Relaxed structures from a DFT study of Cu on Sb's site in Sb2Se3 (Pnma)

They can include metastable forms and reference structures, such as a clean host or a free molecule. Learned potentials proposed many of the starting structures, and made any amorphous part.

A periodic cell (CuSb23Se36, charge +4), relaxed in r2SCAN+rVV10:
60
Lattice="0 0 -11.609 0 -11.9659 0 -12.0115 0 0" pbc="T T T"
Sb -4.272 -4.875 -11.263
Se -10.588 -0.877 -11.157
Se -10.492 -8.947 -11.104
Sb -4.346 -8.862 -11.094
Sb -4.309 -0.894 -11.097
Se -10.489 -4.931 -11.011
Cu -8.522 -11.942 -10.453
Se -6.743 -4.914 -10.195
Se -6.7 -8.901 -9.983
Se -6.566 -1.034 -9.757
Sb -11.789 -10.839 -9.71
Sb -11.676 -6.957 -9.73
Sb -11.683 -2.953 -9.595
Se -3.536 -6.882 -9.372
Se -3.529 -2.965 -9.366
Se -3.48 -10.883 -9.307
Se -9.474 -11.076 -8.353
Se -9.497 -6.945 -8.125
Se -9.476 -2.918 -8.133
Sb -5.732 -10.98 -7.906
Sb -5.734 -6.906 -7.888
Sb -5.637 -3.032 -7.608
Se -0.631 -8.958 -7.441
Se -0.607 -4.9 -7.424
Se -0.646 -0.939 -7.376
Se -4.453 -8.849 -6.518
Se -4.445 -5.003 -6.35
Sb -10.24 -4.926 -6.359
Se -4.495 -0.941 -6.419
Sb -10.33 -8.823 -6.292
Sb -10.275 -0.967 -6.338
Sb -1.703 -2.958 -5.457
Sb -1.706 -10.898 -5.424
Sb -1.723 -6.905 -5.382
Se -7.55 -10.891 -5.167
Se -7.539 -2.975 -5.124
Se -7.606 -7.066 -4.988
Se -11.264 -6.972 -4.465
Se -11.322 -2.924 -4.401
Se -11.364 -10.908 -4.325
Sb -5.979 -8.972 -4.289
Sb -6.212 -0.939 -4.021
Sb -6.329 -5.006 -3.77
Se -2.55 -0.959 -3.67
Se -2.496 -8.88 -3.625
Se -2.417 -4.976 -3.62
Se -8.554 -1.002 -2.476
Se -8.55 -4.935 -2.219
Sb -0.428 -0.898 -2.129
Sb -0.387 -8.893 -1.943
Sb -0.325 -4.905 -1.912
Se -5.364 -2.883 -1.488
Se -5.599 -10.983 -1.402
Se -5.413 -6.959 -1.445
Se -7.91 -11.108 -1.049
Se -1.656 -10.878 -0.745
Se -1.572 -2.915 -0.703
Se -1.606 -6.862 -0.631
Sb -7.813 -2.965 -0.616
Sb -7.68 -6.831 -0.203

A periodic cell (CuSb23Se36, charge -4), relaxed in r2SCAN+rVV10 with forces of up to 0.12 eV/Å left:
60
Lattice="0 0 -11.609 0 -11.9659 0 -12.0115 0 0" pbc="T T T"
Sb -4.396 -8.984 -11.306
Se -10.27 -0.998 -11.171
Sb -4.28 -0.883 -11.234
Se -10.422 -5.151 -11.089
Se -10.434 -8.98 -10.987
Sb -4.233 -4.975 -11.029
Se -6.614 -0.934 -10.118
Se -6.644 -8.967 -10.018
Se -6.625 -4.958 -10.018
Sb -11.978 -11.419 -9.866
Sb -11.694 -7.028 -9.858
Sb -0.004 -2.525 -9.948
Se -3.451 -10.95 -9.374
Se -3.41 -6.92 -9.306
Se -3.435 -2.972 -9.314
Se -9.624 -11.091 -8.071
Se -9.531 -6.991 -8.065
Se -9.637 -2.923 -8.067
Sb -5.615 -6.961 -7.86
Sb -5.612 -10.9 -7.819
Sb -5.635 -2.941 -7.811
Se -0.725 -9.017 -7.222
Se -0.716 -4.95 -7.184
Se -0.719 -0.995 -6.988
Sb -10.306 -9.035 -6.356
Se -4.459 -8.941 -6.415
Se -4.498 -4.919 -6.365
Se -4.462 -0.947 -6.41
Sb -10.284 -4.99 -6.348
Sb -10.215 -1.037 -6.271
Sb -1.763 -10.938 -5.27
Sb -1.748 -6.965 -5.28
Sb -1.773 -3.031 -5.27
Se -7.568 -10.972 -5.165
Se -7.541 -6.979 -5.18
Se -7.536 -3.023 -5.173
Se -11.35 -6.989 -4.297
Se -11.393 -10.916 -4.164
Se -11.402 -3.043 -4.165
Sb -6.36 -5.024 -3.809
Sb -6.418 -1.02 -3.827
Sb -6.473 -8.956 -3.7
Se -2.533 -0.997 -3.459
Se -2.491 -8.918 -3.417
Se -2.492 -5.027 -3.415
Se -8.647 -8.971 -2.182
Se -8.51 -4.971 -2.211
Sb -0.233 -0.986 -2.175
Se -8.535 -0.95 -2.214
Sb -0.227 -8.924 -1.92
Sb -0.207 -5.026 -1.915
Cu -7.447 -10.911 -1.524
Se -5.116 -10.929 -1.479
Se -5.429 -6.994 -1.494
Se -5.334 -2.944 -1.502
Se -1.48 -2.926 -0.658
Se -1.454 -11 -0.63
Se -1.526 -6.969 -0.549
Sb -7.914 -7.01 -0.413
Sb -7.689 -2.83 -0.406

A periodic cell (CuSb23Se36, charge -1, atomic moments summing to 0.7 μB), relaxed in r2SCAN+rVV10 with forces of up to 0.10 eV/Å left:
60
Lattice="0 0 -11.609 0 -11.9659 0 -12.0115 0 0" pbc="T T T"
Sb -4.282 -0.884 -11.354
Sb -4.215 -8.963 -11.219
Sb -4.256 -4.895 -11.069
Se -10.49 -5.024 -10.951
Se -10.435 -9.006 -10.946
Se -10.474 -1.066 -10.938
Se -6.763 -0.675 -10.552
Se -6.543 -8.93 -10.033
Se -6.638 -4.964 -10.038
Sb -11.689 -7.032 -9.657
Sb -11.664 -11.005 -9.634
Sb -11.732 -3.026 -9.644
Se -3.452 -11.006 -9.408
Se -3.546 -2.865 -9.356
Se -3.399 -6.88 -9.307
Se -9.512 -10.984 -8.032
Se -9.535 -6.984 -8.03
Se -9.569 -3.007 -8.042
Sb -5.645 -6.994 -7.945
Sb -5.595 -10.96 -7.803
Sb -5.665 -2.944 -7.732
Se -0.673 -8.98 -7.268
Se -0.68 -4.985 -7.252
Se -0.68 -0.987 -7.271
Se -4.475 -8.98 -6.465
Se -4.548 -4.878 -6.402
Se -4.477 -0.952 -6.356
Sb -10.286 -8.988 -6.24
Sb -10.296 -4.999 -6.232
Sb -10.301 -1.017 -6.241
Sb -1.776 -6.97 -5.37
Sb -1.785 -2.99 -5.356
Sb -1.771 -10.952 -5.346
Se -7.575 -10.988 -5.165
Se -7.613 -3.015 -5.152
Se -7.626 -7.087 -5.102
Se -11.392 -10.974 -4.288
Se -11.405 -6.977 -4.32
Se -11.407 -2.988 -4.291
Sb -6.383 -9.027 -3.77
Sb -6.47 -5.049 -3.782
Sb -6.493 -1.033 -3.771
Se -2.483 -8.95 -3.53
Se -2.532 -4.981 -3.538
Se -2.507 -0.986 -3.524
Se -8.59 -5.056 -2.194
Se -8.64 -0.975 -2.168
Se -8.366 -9.295 -1.995
Sb -0.298 -8.931 -1.993
Sb -0.352 -4.953 -1.99
Sb -0.313 -0.98 -2.019
Se -5.087 -10.846 -1.535
Se -5.342 -6.972 -1.478
Se -5.407 -3.011 -1.53
Cu -7.359 -11.259 -0.948
Se -1.434 -10.921 -0.609
Se -1.525 -6.949 -0.624
Se -1.535 -2.958 -0.633
Sb -7.788 -2.943 -0.452
Sb -7.693 -7.135 -0.384

A periodic cell (CuSb23Se36, charge +1, atomic moments summing to 0.7 μB), relaxed in r2SCAN+rVV10 with forces of up to 0.15 eV/Å left:
60
Lattice="0 0 -11.609 0 -11.9659 0 -12.0115 0 0" pbc="T T T"
Sb -4.288 -4.873 -11.2
Sb -4.126 -8.863 -11.065
Se -10.41 -8.99 -11.038
Se -10.477 -4.98 -11.016
Se -10.482 -1.014 -10.997
Sb -4.386 -0.925 -11.015
Se -6.815 -0.844 -10.12
Se -6.641 -4.962 -10.047
Se -6.499 -8.885 -9.945
Sb -11.648 -10.955 -9.686
Sb -11.627 -7.011 -9.707
Sb -11.712 -2.989 -9.7
Se -3.464 -10.961 -9.264
Se -3.393 -6.874 -9.292
Se -3.542 -2.832 -9.332
Se -9.523 -10.956 -8.072
Se -9.504 -6.956 -8.071
Se -9.563 -2.98 -8.076
Sb -5.676 -6.89 -7.949
Sb -5.709 -10.991 -7.811
Sb -5.711 -2.935 -7.676
Se -0.674 -8.941 -7.342
Se -0.683 -4.971 -7.306
Se -0.675 -0.965 -7.321
Se -4.496 -8.927 -6.468
Se -4.481 -4.861 -6.432
Se -4.539 -0.924 -6.352
Sb -10.314 -8.962 -6.284
Sb -10.308 -4.965 -6.275
Sb -10.306 -0.995 -6.286
Sb -1.749 -10.954 -5.386
Sb -1.75 -6.949 -5.401
Sb -1.769 -2.978 -5.387
Se -7.606 -10.98 -5.174
Se -7.57 -3.046 -5.184
Se -7.638 -7.064 -5.11
Se -11.379 -10.948 -4.335
Se -11.399 -6.957 -4.333
Se -11.399 -2.968 -4.321
Sb -6.129 -9.013 -4.216
Sb -6.409 -5.046 -3.796
Sb -6.465 -1.036 -3.809
Se -2.517 -8.941 -3.575
Se -2.543 -4.962 -3.582
Se -2.544 -0.958 -3.575
Se -8.665 -1.098 -2.264
Se -8.556 -5.122 -2.238
Sb -0.38 -8.94 -2
Sb -0.378 -4.93 -2.025
Sb -0.378 -0.95 -2.025
Se -7.731 -9.603 -1.648
Se -5.566 -10.645 -1.526
Se -5.414 -2.997 -1.489
Se -5.241 -6.924 -1.373
Se -1.572 -10.913 -0.651
Se -1.57 -2.931 -0.659
Cu -7.483 -11.83 -0.583
Se -1.546 -6.927 -0.64
Sb -7.886 -3.083 -0.615
Sb -7.552 -7.143 -0.211

A periodic cell (CuSb23Se36, charge +3, atomic moments summing to 0.8 μB), relaxed in r2SCAN+rVV10 with forces of up to 0.10 eV/Å left:
60
Lattice="0 0 -11.609 0 -11.9659 0 -12.0115 0 0" pbc="T T T"
Sb -4.289 -5.218 -11.268
Sb -4.438 -9.219 -11.134
Se -10.538 -8.869 -11.077
Sb -4.343 -1.201 -11.126
Se -10.331 -0.757 -11.113
Se -10.46 -4.889 -11.039
Cu -8.291 -11.25 -10.469
Se -6.752 -5.137 -10.196
Se -6.828 -9.247 -9.993
Se -6.695 -1.221 -9.99
Sb -11.703 -10.835 -9.685
Sb -11.684 -6.875 -9.683
Sb -11.517 -2.825 -9.666
Se -3.619 -7.145 -9.397
Se -3.516 -3.164 -9.394
Se -3.52 -11.158 -9.32
Se -9.457 -10.89 -8.239
Se -9.493 -6.87 -8.126
Se -9.397 -2.854 -8.093
Sb -5.741 -11.093 -7.911
Sb -5.69 -3.214 -7.865
Sb -5.722 -7.101 -7.695
Se -0.617 -8.882 -7.436
Se -0.581 -4.807 -7.428
Se -0.615 -0.867 -7.402
Se -4.527 -9.107 -6.461
Se -4.461 -1.177 -6.516
Se -4.482 -5.144 -6.403
Sb -10.284 -8.763 -6.315
Sb -10.232 -4.866 -6.331
Sb -10.28 -0.902 -6.302
Sb -1.662 -2.864 -5.451
Sb -1.694 -10.806 -5.434
Sb -1.71 -6.806 -5.437
Se -7.542 -11.28 -5.124
Se -7.568 -7.21 -5.116
Se -7.572 -3.145 -5.055
Se -11.292 -6.878 -4.456
Se -11.288 -2.86 -4.396
Se -11.367 -10.837 -4.34
Sb -5.974 -1.224 -4.265
Sb -6.216 -9.209 -4.016
Sb -6.339 -5.16 -3.758
Se -2.515 -8.802 -3.663
Se -2.51 -0.883 -3.655
Se -2.436 -4.864 -3.645
Se -8.516 -9.2 -2.394
Se -8.549 -5.229 -2.226
Sb -0.403 -0.804 -2.066
Sb -0.404 -8.827 -2.003
Sb -0.335 -4.825 -1.95
Se -5.504 -11.159 -1.515
Se -5.38 -7.203 -1.472
Se -5.42 -3.147 -1.491
Se -7.841 -11.258 -1.266
Se -1.637 -10.8 -0.71
Se -1.523 -2.822 -0.665
Se -1.581 -6.784 -0.645
Sb -7.808 -7.263 -0.514
Sb -7.727 -3.345 -0.323

A periodic cell (CuSb23Se36, charge -1, atomic moments summing to 0.8 μB), relaxed in r2SCAN+rVV10:
60
Lattice="0 0 -11.609 0 -11.9659 0 -12.0115 0 0" pbc="T T T"
Sb -4.273 -0.907 -11.376
Sb -4.285 -9.009 -11.341
Sb -4.288 -4.94 -11.091
Se -10.452 -9.007 -10.945
Se -10.512 -5.037 -10.944
Se -10.471 -1.077 -10.93
Se -6.724 -0.706 -10.472
Se -6.668 -9.09 -10.257
Se -6.661 -4.991 -10.042
Sb -11.649 -11.012 -9.615
Sb -11.708 -7.036 -9.632
Sb -11.727 -3.034 -9.615
Se -3.47 -10.971 -9.455
Se -3.482 -6.978 -9.373
Se -3.56 -2.908 -9.374
Se -9.49 -10.988 -8.028
Se -9.538 -7.004 -8.038
Se -9.549 -3.018 -8.043
Sb -5.654 -6.994 -7.896
Sb -5.578 -10.955 -7.81
Sb -5.677 -2.949 -7.751
Se -0.658 -8.996 -7.263
Se -0.661 -5 -7.264
Se -0.66 -0.993 -7.268
Se -4.458 -8.966 -6.454
Se -4.584 -4.947 -6.443
Se -4.455 -0.963 -6.399
Sb -10.271 -8.997 -6.231
Sb -10.279 -5.021 -6.232
Sb -10.277 -1.033 -6.235
Sb -1.764 -6.985 -5.359
Sb -1.759 -2.978 -5.35
Sb -1.75 -10.96 -5.335
Se -7.548 -10.98 -5.148
Se -7.633 -7.073 -5.103
Se -7.622 -2.947 -5.125
Se -11.373 -10.981 -4.281
Se -11.39 -6.981 -4.316
Se -11.383 -3.008 -4.305
Sb -6.533 -5.018 -3.77
Sb -6.384 -9.024 -3.734
Sb -6.445 -0.98 -3.711
Se -2.474 -8.959 -3.529
Se -2.533 -4.984 -3.547
Se -2.467 -1.004 -3.523
Se -8.641 -4.989 -2.202
Se -8.531 -0.806 -2.051
Se -8.39 -9.265 -1.994
Sb -0.292 -8.937 -1.979
Sb -0.366 -4.967 -1.975
Sb -0.275 -0.992 -1.99
Se -5.025 -10.927 -1.672
Se -5.398 -6.95 -1.5
Se -5.417 -3.01 -1.514
Cu -7.294 -11.011 -0.652
Se -1.416 -10.944 -0.607
Se -1.545 -6.962 -0.625
Se -1.533 -2.957 -0.628
Sb -7.755 -7.097 -0.388
Sb -7.79 -2.871 -0.425

A periodic cell (CuSb23Se36, charge -2), relaxed in r2SCAN+rVV10:
60
Lattice="0 0 -11.609 0 -11.9659 0 -12.0115 0 0" pbc="T T T"
Sb -4.332 -0.888 -11.352
Sb -4.305 -8.993 -11.305
Sb -4.257 -4.906 -11.038
Se -10.473 -9.011 -10.934
Se -10.524 -5.036 -10.933
Se -10.502 -1.082 -10.927
Se -6.74 -0.728 -10.408
Se -6.587 -8.934 -10.055
Se -6.634 -4.927 -10.014
Sb -11.687 -11.021 -9.616
Sb -11.724 -7.042 -9.623
Sb -11.76 -3.04 -9.617
Se -3.455 -10.982 -9.434
Se -3.391 -6.871 -9.321
Se -3.501 -2.875 -9.345
Se -9.522 -10.995 -8.038
Se -9.549 -7.008 -8.037
Se -9.576 -3.022 -8.048
Sb -5.606 -6.978 -7.914
Sb -5.58 -10.942 -7.843
Sb -5.649 -2.918 -7.77
Se -0.679 -8.999 -7.261
Se -0.672 -5.003 -7.261
Se -0.681 -0.999 -7.274
Se -4.473 -8.962 -6.447
Se -4.548 -4.876 -6.391
Se -4.491 -0.921 -6.36
Sb -10.286 -9.012 -6.23
Sb -10.286 -5.022 -6.224
Sb -10.298 -1.045 -6.24
Sb -1.782 -6.992 -5.366
Sb -1.791 -3.009 -5.358
Sb -1.79 -10.972 -5.333
Se -7.629 -10.963 -5.156
Se -7.626 -3.016 -5.193
Se -7.632 -7.052 -5.149
Se -11.399 -10.985 -4.288
Se -11.398 -6.993 -4.318
Se -11.399 -3.007 -4.313
Sb -6.522 -5.022 -3.794
Sb -6.497 -9.009 -3.71
Sb -6.567 -0.997 -3.722
Se -2.481 -8.958 -3.533
Se -2.527 -4.992 -3.538
Se -2.502 -1.016 -3.528
Se -8.622 -5.014 -2.182
Se -8.683 -0.975 -2.155
Se -8.492 -9.182 -1.986
Sb -0.281 -8.941 -1.987
Sb -0.348 -4.966 -1.974
Sb -0.305 -0.998 -1.999
Se -5.006 -10.862 -1.614
Se -5.403 -6.956 -1.479
Se -5.436 -2.982 -1.531
Cu -7.295 -11.252 -1.201
Se -1.429 -10.943 -0.618
Se -1.538 -6.957 -0.639
Se -1.55 -2.971 -0.635
Sb -7.767 -7.11 -0.393
Sb -7.782 -2.882 -0.395

A periodic cell (CuSb23Se36, charge -2), relaxed in r2SCAN+rVV10 with forces of up to 0.11 eV/Å left:
60
Lattice="0 0 -11.609 0 -11.9659 0 -12.0115 0 0" pbc="T T T"
Sb -4.317 -0.89 -11.359
Sb -4.301 -8.991 -11.316
Sb -4.241 -4.904 -11.03
Se -10.464 -9.012 -10.937
Se -10.508 -5.04 -10.934
Se -10.487 -1.082 -10.926
Se -6.736 -0.705 -10.433
Se -6.568 -8.928 -10.043
Se -6.62 -4.926 -10.012
Sb -11.678 -11.023 -9.625
Sb -11.713 -7.041 -9.629
Sb -11.743 -3.041 -9.615
Se -3.441 -10.985 -9.439
Se -3.38 -6.868 -9.317
Se -3.5 -2.865 -9.348
Se -9.513 -10.995 -8.036
Se -9.539 -7.005 -8.036
Se -9.559 -3.023 -8.049
Sb -5.596 -6.99 -7.915
Sb -5.561 -10.944 -7.849
Sb -5.643 -2.916 -7.753
Se -0.668 -8.999 -7.259
Se -0.656 -5.004 -7.259
Se -0.666 -0.999 -7.275
Se -4.457 -8.967 -6.448
Se -4.539 -4.873 -6.385
Se -4.476 -0.923 -6.354
Sb -10.273 -9.008 -6.235
Sb -10.269 -5.019 -6.222
Sb -10.283 -1.038 -6.241
Sb -1.767 -6.994 -5.365
Sb -1.776 -3.011 -5.358
Sb -1.778 -10.971 -5.334
Se -7.616 -3.017 -5.186
Se -7.617 -10.963 -5.145
Se -7.618 -7.054 -5.146
Se -11.386 -10.988 -4.292
Se -11.384 -6.991 -4.317
Se -11.387 -3.007 -4.307
Sb -6.502 -5.028 -3.807
Sb -6.486 -9.016 -3.688
Sb -6.553 -0.995 -3.717
Se -2.469 -8.96 -3.532
Se -2.51 -4.992 -3.537
Se -2.486 -1.017 -3.527
Se -8.608 -5.016 -2.185
Se -8.667 -0.971 -2.151
Se -8.481 -9.187 -1.974
Sb -0.269 -8.941 -1.989
Sb -0.33 -4.966 -1.977
Sb -0.289 -0.999 -2.008
Se -4.996 -10.855 -1.625
Se -5.393 -6.958 -1.477
Se -5.42 -2.982 -1.524
Cu -7.276 -11.276 -1.142
Se -1.414 -10.945 -0.619
Se -1.52 -6.959 -0.638
Se -1.53 -2.97 -0.635
Sb -7.764 -7.091 -0.403
Sb -7.766 -2.88 -0.392

A periodic cell (CuSb23Se36, charge +2), relaxed in r2SCAN+rVV10:
60
Lattice="0 0 -11.609 0 -11.9659 0 -12.0115 0 0" pbc="T T T"
Sb -4.255 -4.883 -11.222
Se -10.493 -8.953 -11.11
Sb -4.35 -8.888 -11.125
Se -10.564 -0.977 -11.11
Sb -4.328 -0.887 -11.138
Se -10.484 -4.968 -11.033
Cu -8.507 -11.85 -10.533
Se -6.722 -4.935 -10.165
Se -6.706 -8.919 -10.015
Se -6.588 -1.061 -9.827
Sb -11.727 -10.893 -9.705
Sb -11.659 -6.978 -9.721
Sb -11.671 -2.986 -9.624
Se -3.527 -6.931 -9.362
Se -3.501 -10.895 -9.313
Se -3.501 -3.043 -9.342
Se -9.472 -10.969 -8.28
Se -9.494 -6.928 -8.122
Se -9.482 -2.951 -8.122
Sb -5.755 -11.014 -7.944
Sb -5.73 -6.921 -7.905
Sb -5.625 -3.032 -7.677
Se -0.618 -8.951 -7.423
Se -0.614 -4.923 -7.368
Se -0.625 -0.929 -7.387
Se -4.481 -8.88 -6.515
Sb -10.25 -0.96 -6.363
Se -4.505 -0.96 -6.441
Sb -10.28 -8.884 -6.332
Se -4.504 -5.027 -6.334
Sb -10.258 -4.944 -6.299
Sb -1.715 -2.947 -5.454
Sb -1.701 -10.888 -5.437
Sb -1.722 -6.892 -5.401
Se -7.553 -10.903 -5.169
Se -7.56 -2.962 -5.092
Se -7.636 -7.076 -4.933
Se -11.358 -10.914 -4.363
Se -11.311 -6.965 -4.428
Se -11.344 -2.922 -4.402
Sb -5.986 -8.981 -4.285
Sb -6.217 -0.949 -4.007
Sb -6.343 -4.999 -3.762
Se -2.547 -0.938 -3.666
Se -2.513 -8.889 -3.633
Se -2.465 -4.934 -3.623
Se -8.526 -0.913 -2.431
Se -8.553 -4.899 -2.194
Sb -0.425 -0.885 -2.102
Sb -0.4 -8.881 -1.972
Sb -0.345 -4.888 -1.968
Se -5.425 -6.982 -1.458
Se -5.361 -2.899 -1.477
Se -5.537 -10.981 -1.376
Se -7.89 -10.925 -1.087
Se -1.641 -10.872 -0.714
Se -1.599 -6.858 -0.65
Se -1.563 -2.908 -0.683
Sb -7.813 -2.888 -0.584
Sb -7.684 -6.806 -0.212

A periodic cell (CuSb23Se36, charge +2), relaxed in r2SCAN+rVV10:
60
Lattice="0 0 -11.609 0 -11.9659 0 -12.0115 0 0" pbc="T T T"
Sb -4.425 -9.226 -11.157
Sb -4.277 -5.213 -11.245
Se -10.525 -8.87 -11.077
Sb -4.348 -1.204 -11.143
Se -10.381 -0.825 -11.111
Se -10.469 -4.895 -11.049
Cu -8.199 -11.371 -10.482
Se -6.743 -5.143 -10.187
Se -6.777 -9.224 -10.006
Se -6.694 -1.237 -9.974
Sb -11.686 -10.858 -9.705
Sb -11.676 -6.88 -9.676
Sb -11.567 -2.838 -9.702
Se -3.549 -7.088 -9.393
Se -3.526 -3.15 -9.379
Se -3.513 -11.164 -9.336
Se -9.469 -10.872 -8.223
Se -9.497 -6.861 -8.119
Se -9.446 -2.871 -8.102
Sb -5.729 -11.084 -7.923
Sb -5.704 -3.217 -7.85
Sb -5.671 -7.103 -7.752
Se -0.619 -8.868 -7.416
Se -0.606 -4.831 -7.382
Se -0.625 -0.862 -7.399
Se -4.503 -9.1 -6.476
Se -4.477 -1.173 -6.504
Se -4.49 -5.133 -6.386
Sb -10.271 -8.793 -6.322
Sb -10.253 -4.858 -6.303
Sb -10.275 -0.872 -6.33
Sb -1.699 -10.798 -5.434
Sb -1.717 -6.793 -5.443
Sb -1.681 -2.844 -5.432
Se -7.543 -11.251 -5.156
Se -7.565 -7.195 -5.124
Se -7.581 -3.131 -5.049
Se -11.362 -10.836 -4.359
Se -11.325 -6.871 -4.418
Se -11.31 -2.856 -4.382
Sb -6.001 -1.202 -4.256
Sb -6.225 -9.189 -4.024
Sb -6.335 -5.158 -3.766
Se -2.523 -8.814 -3.655
Se -2.467 -4.847 -3.635
Se -2.518 -0.86 -3.646
Se -8.502 -9.216 -2.395
Se -8.541 -5.245 -2.22
Sb -0.412 -8.816 -2.012
Sb -0.342 -4.814 -1.997
Sb -0.401 -0.806 -2.038
Se -5.474 -11.135 -1.493
Se -5.372 -7.194 -1.475
Se -5.433 -3.13 -1.497
Se -7.827 -11.276 -1.262
Se -1.631 -10.795 -0.69
Se -1.574 -6.78 -0.661
Se -1.539 -2.819 -0.67
Sb -7.791 -7.309 -0.487
Sb -7.736 -3.37 -0.334

A periodic cell (CuSb47Se72, charge +2), relaxed in r2SCAN+rVV10:
120
Lattice="0 11.9659 11.609 0 11.9659 -11.609 -12.0115 0 11.609" pbc="T T T"
Se -0.663 10.965 -7.291
Se -0.678 14.942 -7.296
Sb -1.745 8.954 -5.388
Sb -1.766 12.968 -5.358
Sb -6.356 10.931 -3.88
Se -2.515 6.947 -3.56
Se -2.583 10.951 -3.569
Se -2.555 14.975 -3.543
Se -8.572 10.978 -2.308
Sb -0.427 10.963 -2.058
Sb -0.38 2.972 -1.956
Sb -0.391 14.959 -1.954
Sb -0.376 18.954 -1.977
Sb -0.371 6.963 -1.932
Se -5.403 8.959 -1.484
Se -5.387 12.929 -1.481
Se -5.37 16.945 -1.499
Se -1.575 4.968 -0.601
Sb -7.861 8.992 -0.581
Se -1.548 8.957 -0.619
Se -1.575 12.967 -0.629
Se -1.565 16.975 -0.614
Se -1.569 20.941 -0.617
Sb -7.797 12.96 -0.471
Sb -4.268 6.94 0.386
Sb -4.313 10.916 0.418
Sb -4.283 14.952 0.366
Sb -4.211 19.018 0.494
Se -10.515 10.969 0.606
Se -6.716 6.941 1.441
Se -6.651 14.932 1.478
Se -6.615 18.914 1.537
Se -6.664 10.954 1.55
Sb -11.673 12.961 1.983
Se -3.571 8.891 2.244
Se -3.523 12.938 2.235
Se -3.52 5.012 2.289
Se -3.489 16.894 2.26
Se -3.444 20.899 2.316
Se -3.47 1.024 2.359
Se -9.508 12.949 3.547
Se -9.493 8.994 3.553
Sb -5.779 12.869 3.56
Se -9.484 16.926 3.562
Sb -5.667 17.016 3.713
Sb -5.715 4.936 3.842
Sb -5.675 8.92 3.892
Sb -5.638 20.897 3.878
Se -0.629 6.98 4.282
Se -0.617 10.968 4.271
Se -0.617 14.951 4.257
Se -0.641 18.957 4.31
Se -4.558 10.957 5.145
Se -4.482 14.914 5.074
Se -4.503 3.022 5.228
Se -4.496 6.976 5.249
Se -4.48 18.839 5.239
Se -4.486 22.907 5.235
Sb -10.269 6.98 5.346
Sb -10.303 14.965 5.342
Sb -10.293 10.96 5.357
Sb -10.283 18.946 5.378
Sb -1.745 8.965 6.231
Sb -1.715 12.958 6.239
Sb -1.742 16.974 6.245
Sb -1.771 4.973 6.269
Se -7.564 0.98 6.441
Se -7.565 4.998 6.506
Se -7.582 9.005 6.51
Se -7.59 12.997 6.517
Se -7.549 20.862 6.463
Se -7.612 16.814 6.624
Se -11.342 4.959 7.256
Se -11.386 8.965 7.305
Se -11.408 12.954 7.321
Sb -5.972 14.904 7.303
Se -11.388 16.965 7.29
Sb -6.245 10.987 7.649
Sb -6.346 2.975 7.796
Sb -6.323 6.977 7.807
Sb -6.361 18.87 7.845
Se -2.542 10.971 8.023
Se -2.517 14.955 8.03
Se -2.531 6.997 8.051
Se -8.473 10.948 9.304
Se -8.549 2.98 9.36
Se -8.51 7.033 9.406
Se -8.543 18.91 9.407
Sb -0.398 10.97 9.649
Se -5.32 8.993 10.206
Se -5.397 16.87 10.184
Se -5.491 12.91 10.264
Se -7.847 12.94 10.551
Se -1.613 12.96 10.97
Sb -7.759 4.963 11.148
Sb -7.7 8.934 11.221
Sb -7.65 17.013 11.434
Sb -4.294 11.055 12.127
Se -10.497 2.967 12.216
Se -10.481 6.954 12.244
Se -10.517 10.995 12.196
Se -10.464 14.967 12.188
Sb -4.302 14.969 12.209
Se -10.478 18.968 12.221
Cu -8.447 12.109 12.738
Se -6.684 14.952 13.255
Se -6.571 10.846 13.379
Sb -11.639 16.947 13.548
Sb -11.652 4.975 13.597
Sb -11.698 13.017 13.583
Sb -11.669 20.946 13.602
Sb -11.629 8.955 13.655
Se -9.455 12.945 15.054
Se -9.448 8.953 15.163
Se -9.479 16.973 15.153
Sb -5.674 12.942 15.494
Sb -10.25 10.968 16.935
Sb -10.28 14.998 16.971
Se -11.363 8.987 18.876
Se -11.355 12.965 18.892

A periodic cell (CuSb23Se36, charge +3, atomic moments summing to 0.7 μB), relaxed in r2SCAN+rVV10 with forces of up to 0.15 eV/Å left:
60
Lattice="0 0 -11.609 0 -11.9659 0 -12.0115 0 0" pbc="T T T"
Sb -4.262 -4.883 -11.248
Se -10.501 -8.951 -11.11
Sb -4.356 -8.88 -11.106
Se -10.593 -0.928 -11.145
Sb -4.308 -0.896 -11.114
Se -10.489 -4.948 -11.018
Cu -8.529 -11.903 -10.462
Se -6.731 -4.923 -10.179
Se -6.709 -8.916 -9.993
Se -6.571 -1.043 -9.791
Sb -11.765 -10.865 -9.706
Sb -11.671 -6.966 -9.723
Sb -11.675 -2.971 -9.597
Se -3.532 -6.914 -9.371
Se -3.51 -3.005 -9.359
Se -3.485 -10.89 -9.31
Se -9.474 -11.027 -8.322
Se -9.494 -6.934 -8.126
Se -9.472 -2.927 -8.13
Sb -5.735 -11 -7.92
Sb -5.732 -6.914 -7.897
Sb -5.627 -3.033 -7.643
Se -0.627 -8.952 -7.434
Se -0.601 -4.905 -7.401
Se -0.63 -0.927 -7.378
Se -4.465 -8.86 -6.516
Se -4.499 -0.954 -6.424
Sb -10.317 -8.826 -6.3
Se -4.469 -5.015 -6.348
Sb -10.237 -4.927 -6.337
Sb -10.259 -0.964 -6.345
Sb -1.708 -2.947 -5.461
Sb -1.707 -10.888 -5.432
Sb -1.726 -6.897 -5.391
Se -7.549 -10.896 -5.163
Se -7.544 -2.971 -5.111
Se -7.614 -7.069 -4.97
Se -11.28 -6.962 -4.461
Se -11.364 -10.904 -4.351
Se -11.334 -2.925 -4.409
Sb -5.978 -8.975 -4.282
Sb -6.212 -0.942 -4.01
Sb -6.329 -5.003 -3.767
Se -2.549 -0.947 -3.673
Se -2.507 -8.873 -3.631
Se -2.428 -4.951 -3.627
Se -8.55 -0.986 -2.46
Se -8.549 -4.93 -2.208
Sb -0.425 -0.881 -2.129
Sb -0.392 -8.884 -1.955
Sb -0.327 -4.89 -1.93
Se -5.362 -2.896 -1.48
Se -5.594 -10.988 -1.382
Se -5.42 -6.974 -1.447
Se -7.928 -11.046 -1.065
Se -1.652 -10.869 -0.737
Se -1.56 -2.905 -0.694
Se -1.601 -6.853 -0.635
Sb -7.816 -2.942 -0.609
Sb -7.679 -6.826 -0.195
